Computed values

1. tetragonal NaLuSSe (I4_1md), uniaxially strained by +1.5% along [110], zero transverse strain: PBE (remark: without LO-TO splitting) highest Γ-point phonon frequency 253 1/cm
2. NiAs-type RhBi (P63/mmc): PBE (remark: without LO-TO splitting) highest Γ-point phonon frequency 189 1/cm
3. CuAu-ordered In0.5Ga0.5Sb, uniaxial strain ε = -1% along [110]: PBEsol (remark: without LO-TO splitting) highest Γ-point phonon frequency 203 1/cm
4. trigonal AlBN2 (P3m1), pressure: 8 GPa: AM05 (remark: without LO-TO splitting) highest Γ-point phonon frequency 1048 1/cm
5. 8H-silicon carbide (P6_3mc), under biaxial strain of +3% in the (0001) plane, other dimensions fixed: PBEsol (remark: without LO-TO splitting) highest Γ-point phonon frequency 906 1/cm [measured: unstrained SiC (3C (zinc blende), F-43m): highest zone-centre phonon = 797.5 cm⁻¹ (292 K, FTIR reflectance)]
6. rhombohedral LaAs2FeO6 (R3m): PET-OMat-S (machine-learned potential) (remark: without LO-TO splitting) highest Γ-point phonon frequency 741 1/cm
7. tetragonal YH2F (P4/mmm): PBEsol (remark: without LO-TO splitting) highest Γ-point phonon frequency 1394 1/cm
8. tetragonal VTiCN (P4/mmm), at the lattice parameters of TiNbCN: WC (remark: without LO-TO splitting) highest Γ-point phonon frequency 564 1/cm
9. InS, sheet: revPBE+D3(BJ) (remark: without LO-TO splitting) highest Γ-point phonon frequency 293 1/cm
10. InGa2As2Sb (Imm2), +2% biaxial strain in the (001) plane, other dimensions held: PET-OMat-S (machine-learned potential) (remark: without LO-TO splitting) highest Γ-point phonon frequency 226 1/cm
11. orthorhombic Co2W2CS (Pmn2_1): SevenNet-0 (machine-learned potential) (remark: without LO-TO splitting) highest Γ-point phonon frequency 573 1/cm
12. tetragonal HfCdO2Se (P4/mmm): PET-OMat-S (machine-learned potential) (remark: without LO-TO splitting) highest Γ-point phonon frequency 532 1/cm
13. niobium disulphide (NbS2), nanosheet: PBEsol (remark: without LO-TO splitting) highest Γ-point phonon frequency 389 1/cm
14. tetragonal B3P2As (I-4m2), uniaxially strained by +1% along [100], zero transverse strain: PBEsol (remark: without LO-TO splitting) highest Γ-point phonon frequency 775 1/cm
15. tetragonal ordered Zn0.5Hg0.5S (P-4m2), uniaxial strain ε = +1.5% along [100]: PBE (remark: without LO-TO splitting) highest Γ-point phonon frequency 287 1/cm
16. Cu2O (Pn-3m), +2.4% biaxial strain in the (001) plane, other dimensions held: MACE-MPA-0 (machine-learned potential) (remark: without LO-TO splitting) highest Γ-point phonon frequency 548 1/cm [measured: unstrained Cu2O (cuprite, Pn-3m): highest zone-centre phonon = 605 cm⁻¹ (single crystal, infrared reflectance with Kramers-Kronig transformation)]
17. α-titanium (P6_3/mmc), uniaxial strain ε = +2.25% along [0001]: GFN1-xTB (tight binding) (remark: without LO-TO splitting) highest Γ-point phonon frequency 296 1/cm
18. orthorhombic ordered Sn0.5Si0.5O2 (Cmmm): PET-OMat-S (machine-learned potential) (remark: without LO-TO splitting) highest Γ-point phonon frequency 794 1/cm
19. CdZnS2 (R3m): Stillinger-Weber (force field) (remark: without LO-TO splitting) highest Γ-point phonon frequency 448 1/cm
20. tantalum diselenide (TaSe2), nanosheet: PET-OMat-S (machine-learned potential) (remark: without LO-TO splitting) highest Γ-point phonon frequency 249 1/cm
21. Pd4Al3Sn (R3): PET-MAD-S 1.6 (machine-learned potential) (remark: without LO-TO splitting) highest Γ-point phonon frequency 302 1/cm
22. monoclinic As2Sb2S3Te3 (Cm): PET-OMat-S+D3(BJ) (machine-learned potential) (remark: without LO-TO splitting) highest Γ-point phonon frequency 251 1/cm
23. Li2TiF6 (P42/mnm), -1.5% uniaxial strain along [100], other dimensions held: PBE (remark: without LO-TO splitting) highest Γ-point phonon frequency 677 1/cm
24. cubic strontium selenide (SrSe) (Fm-3m), at the lattice parameters of CaSe: r²SCAN (remark: without LO-TO splitting) highest Γ-point phonon frequency 185 1/cm [measured: unstrained SrSe (Fm-3m): zone-centre TO phonon = 141 cm⁻¹]
25. monoclinic ordered Hg0.375Zn0.625S (Pm): PET-OMAD-S (machine-learned potential) (remark: without LO-TO splitting) highest Γ-point phonon frequency 330 1/cm
26. calcite-type aluminum orthoborate: MACE-MPA-0 (machine-learned potential) (remark: without LO-TO splitting) highest Γ-point phonon frequency 1204 1/cm
27. K3CuCr2O8 (P-3m1): PBEsol (remark: without LO-TO splitting) highest Γ-point phonon frequency 973 1/cm
28. WMoN2 (Pmma): SevenNet-l3i5 (machine-learned potential) (remark: without LO-TO splitting) highest Γ-point phonon frequency 552 1/cm
29. MoPt (P-6m2): PBEsol (remark: without LO-TO splitting) highest Γ-point phonon frequency 218 1/cm
30. tetragonal ZrAl2SrO6 (P4/mmm): PBE (remark: without LO-TO splitting) highest Γ-point phonon frequency 808 1/cm
31. CdCl2 (R-3m), +2% uniaxial strain along [11-20]: PBE+D3(BJ) (remark: without LO-TO splitting) highest Γ-point phonon frequency 222 1/cm
32. MnP-type nickel monosilicide, pressure: 20 GPa: r²SCAN (remark: without LO-TO splitting) highest Γ-point phonon frequency 458 1/cm [measured: NiSi (Pnma): highest zone-centre phonon = 398 cm⁻¹ (film, Raman scattering at room temperature)]